Simulation summary

| Crystal | Space group | Case | Functional | Remark | Result | measured |
|---|---|---|---|---|---|---|
| AgSeO3 | P21/m | - | MACE-MPA-0 (machine-learned potential) | - | V/N 14 Å^3/atom | - |
| TaMo6 | R-3m | - | OFR2 | - | near-Fermi-level density of states (DOS, window half-width ≈ 0.2 eV) 0.499 states/eV per atom | - |
| rhombohedral SnBaTe2 | R-3m, No. 166 | at the lattice parameters of SrSnTe2 | LDA | - | computed smallest direct gap 1.220 eV | - |
| zincblende InP | - | under biaxial strain of +1% in the (110) plane | r2SCAN0 | - | V/N 26 Å^3/atom | unstrained InP (F-43m): volume = 25.27 Å³/atom (diffraction) |
| orthorhombic NbMg2O3 | Immm, No. 71 | at the lattice parameters of Mg2VO3 | MGGAC | - | near-Fermi-level density of states (DOS, window half-width ≈ 0.4 eV) 0.332 states/eV per atom | - |
| trigonal Nb2Ta2CN | P3m1, No. 156 | - | optB86b-vdW | - | V/N 14 Å^3/atom | - |
| orthorhombic TaPb2ScO6 | Amm2, No. 38 | - | r²SCAN | - | V/N 14 Å^3/atom | - |
| monoclinic Al3InN4 | Pm, No. 6 | biaxially strained by +2% in the (010) plane, cell otherwise fixed | DD-RSH-CAM | - | computed smallest direct gap 3.483 eV | - |
| orthorhombic Pb2SnSiO8 | Cmmm, No. 65 | - | LDA | doubtful: the gap is so narrow that the bands may be crossed or inverted | computed smallest direct gap 0.588 eV | - |
| Mg10GdY | C2/m | - | HSE03 | - | computed energy gap 0.0 eV | - |
| cubic ZrS2 | Fd-3m, No. 227 | - | r²SCAN | - | V/N 24 Å^3/atom | - |
| CoB | P-6m2 | on the lattice of RuB | LDA | - | softest optical mode frequency at q = 0 (negative if unstable) 339.3 cm⁻¹ | - |
| monoclinic Hf2SrBa3Se6S2 | C2, No. 5 | - | PBEsol | - | static relative permittivity 11 | - |
| tetragonal AuCuZr8Hf2 | I4/mmm, No. 139 | - | WC | - | near-Fermi-level density of states (DOS, window half-width ≈ 0.4 eV) 1.154 states/eV per atom | - |
| rhombohedral Bi2S3 | R-3c, No. 167 | uniaxially strained by -0.8% along [0001] | rSCAN | - | computed energy gap 1.3 eV | unstrained Bi2S3 (Pnma): band gap = 1.3 eV (direct) |
| monoclinic WP2 | - | under +3.6% shear between [100] and [010] | r²SCAN | - | mean distance to the closest neighbouring atom 2.375 Å; d_min(P–first shell) 2.190 Å; longest center-to-vertex distance in the P coordination polyhedron 2.786 Å | - |
| hexagonal MoZr2B6 | P6/mmm, No. 191 | - | LDA | - | near-Fermi-level density of states (DOS, window half-width ≈ 0.2 eV) 0.436 states/eV per atom | - |
| Sc4Au3Tl | R-3m | at 3 GPa | vdW-DF3-opt2 | - | V/N 19 Å^3/atom | - |
| ZnCdO4 | P21/c | - | PBEsol | - | V/N 11 Å^3/atom | - |
| orthorhombic Cd5S2Se2Te | Imm2, No. 44 | - | PET-MAD-S 1.6 (machine-learned potential) | - | bulk modulus B 50 GPa | - |
| Rb2PdH6 | Fm-3m | -0.8% uniaxial strain along [110] | PBEsol | - | E_strained − E_unstrained 0.064 meV per atom; stress along the uniaxial loading direction (positive for tension) -0.153 GPa | - |
| trigonal V3Ti2S4Se6 | P3m1, No. 156 | at the lattice parameters of Ti2Sn3S4Se6 | HSE06 | - | net spin moment 0.2 μ_B/atom | - |
| rhombohedral GaIn3Sc3N7 | R3m, No. 160 | under biaxial strain of -1% in the (0001) plane | r²SCAN | without LO-TO splitting | ω_max(Γ) 670 cm⁻¹ | - |
| cubic PbRhHfLi | F-43m, No. 216 | - | PET-OMAD-S+D3(BJ) (machine-learned potential) | - | softest optical mode frequency at q = 0 (negative if unstable) 135.3 cm⁻¹ | - |
| tetragonal CdBeSi2As4 | I-4, No. 82 | - | LDA | doubtful | electron effective mass 0.24 m_0 | - |
| tetragonal Ti2NiTa | P4/mmm, No. 123 | - | PET-OMat-S (machine-learned potential) | - | formation enthalpy -0.2 eV/atom | - |
| tetragonal PbAgSeF | P4/nmm, No. 129 | biaxially strained by -1.5% in the (001) plane, cell otherwise fixed | r²SCAN | without LO-TO splitting | ω_max(Γ) 265 cm⁻¹ | - |
| Cs2OsO2Cl4 | C2/m | - | r2SCAN+D3(BJ)-ATM | - | softest optical mode frequency at q = 0 (negative if unstable) 34.65 cm⁻¹; one-third of the trace of the high-frequency dielectric tensor 3.061; static refractive index n(0) averaged over directions 1.750 | - |
| HfPdGe2 | P4/mmm | - | rev-vdW-DF2 | - | near-Fermi-level density of states (DOS, window half-width ≈ 0.2 eV) 0.525 states/eV per atom; average band velocity magnitude at EF 5.642 10⁵ m/s | - |
| tetragonal Al3NiCoRu | P4mm, No. 99 | under biaxial strain of +2% in the (001) plane | MS-B86bl | - | computed energy gap 0.0 eV | - |
| cubic TaNa3S4 | P-43m, No. 215 | - | SOGGA | - | softest optical mode frequency at q = 0 (negative if unstable) 43.28 cm⁻¹; one-third of the trace of the high-frequency dielectric tensor 2.319; static refractive index n(0) averaged over directions 1.523; birefringence Δn (ne − no) 0.000 | - |
| monoclinic SnCaKRbO4 | P2/m, No. 10 | - | PBEsol+D3 | - | V/N 15 Å^3/atom | - |